DFT results

According to G0W0 with spin-orbit coupling, trigonal In$_{2}$TeO$_{6}$ [P321, #150] has a calculated electronic band gap of 3.61 eV.
At the HSE06 level, orthorhombic PbGeS$_{2}$ [Pmc2$_{1}$, #26] shows a calculated electronic band gap of 1.57 eV.
According to HSE06, tetragonal KNaNdNbO$_{5}$ [P4/nmm, #129] (remark: 4f levels left out) has a calculated electronic band gap of 4.89 eV.
At the GW (G₀W₀@r²SCAN) level, KNaSiF6 [Pnma] shows a calculated electronic band gap of 12.91 eV.
At the HSEsol level, BaHg3Cd8S12 [P1] shows a calculated electronic band gap of 1.64 eV.
At the r²SCAN+rVV10 level, chalcopyrite MgSiAs2 [I-42d] shows a calculated electronic band gap of 1.43 eV. In experiments on it, the band gap is 1.83 eV.
According to r²SCAN+rVV10, KReO4 [I41/a] has a calculated electronic band gap of 4.53 eV.
At the r²SCAN+rVV10 level, MgCdSn2P4 [I-4] shows a calculated electronic band gap of 1.35 eV.
According to r²SCAN, orthorhombic TaFe$_{2}$B$_{2}$ [Pmc2$_{1}$, #26] has a calculated electronic band gap of 0.00 eV.
At the DD-r²SCANH level, orthorhombic Li$_{2}$SiOS$_{2}$ [Cmc2$_{1}$, #36] shows a calculated electronic band gap of 5.88 eV.
According to HSE06, hexagonal InS [P6$_{3}$/mmc, #194] has a calculated electronic band gap of 1.69 eV. Experiment gives InS (orthorhombic, Pnnm) a band gap of 2.07 eV (4.2 K).
According to r²SCAN, tetragonal Mn$_{3}$Al$_{5}$ [P4/mmm, #123] has a calculated electronic band gap of 0.00 eV.
According to HSE06, beta′-As$_{2}$Te$_{3}$ [P2$_{1}$/m, #11] has a calculated electronic band gap of 0.62 eV. In experiments on As2Te3 (monoclinic, C2/m), the band gap is 1.0 eV (0 K).
According to r²SCAN, monoclinic K$_{3}$La(PO$_{4}$)$_{2}$ [P2$_{1}$/m, #11] has a calculated electronic band gap of 5.29 eV.
According to HSE06, Ag4GaIr3(SO4)8 [C2/m] has a calculated electronic band gap of 3.65 eV.
At the HSE06 level, orthorhombic Ba$_{3}$ZnO$_{4}$ [Pnma, #62] shows a calculated electronic band gap of 4.35 eV.
According to r²SCANh, monoclinic Sr$_{8}$Hf$_{7}$VN$_{16}$ [C2/m, #12] has a calculated electronic band gap of 1.07 eV.
According to HSEsol, Mg4Cd11BeTe16 [I-42m] has a calculated electronic band gap of 2.00 eV.
According to HSE06, trigonal CuGa$_{15}$Si$_{16}$O$_{48}$ [P31m, #157] has a calculated electronic band gap of 1.84 eV.
According to r²SCAN, triclinic Fe$_{3}$Al$_{3}$Ge$_{2}$ [P$\bar{1}$, #2] has a calculated electronic band gap of 0.00 eV.
At the HSE06 level, InNbO3 [R3m] shows a calculated electronic band gap of 1.30 eV.
According to HSE06, triclinic Pb$_{7}$Ni$_{8}$SiI$_{8}$O$_{48}$ [P1, #1] has a calculated electronic band gap of 1.98 eV.
At the HSE06 level, monoclinic Na$_{3}$BiO$_{4}$ [P2/c, #13] shows a calculated electronic band gap of 2.62 eV. In experiments on it, the band gap is 2.61 eV (monoclinic, powder).
According to r²SCAN, tetragonal MnGaAl [P4/nmm, #129] has a calculated electronic band gap of 0.00 eV.
According to HSE06, monoclinic SnPO$_{3}$F [P2$_{1}$/c, #14] has a calculated electronic band gap of 4.45 eV.
At the HSE06 level, monoclinic AgPt$_{2}$Se$_{4}$ [P2/m, #10] shows a calculated electronic band gap of 0.69 eV.
According to HSE06 with spin-orbit coupling, tetragonal BeSnSb$_{2}$ [I$\bar{4}$2d, #122] has a calculated electronic band gap of 0.33 eV.
According to r²SCAN, CuMgVO4 [Cmcm] has a calculated electronic band gap of 1.37 eV.
At the r²SCAN level, Fe4Ga13 [C2/m] shows a calculated electronic band gap of 0.00 eV.
According to HSE06, CdGaSbTe [I212121] has a calculated electronic band gap of 1.05 eV.
At the r²SCAN level, antiperovskite Ca3BiN [Pm-3m] shows a calculated electronic band gap of 0.73 eV.
At the HSE06 level, Sr3Cu2Sc2O5S2 [I4/mmm] shows a calculated electronic band gap of 3.05 eV. Experimentally, it has a band gap of 3.1 eV.